First-principles data

At the r²SCAN level, monoclinic LiFeS$_{2}$O$_{8}$ [P2$_{1}$] shows a largest on-site spin moment of 4.190 μB. Experiment gives LiFeS2O8 (P21/c) an ordered moment of 4.33 μB (for Fe, 1.85 K, neutron powder diffraction).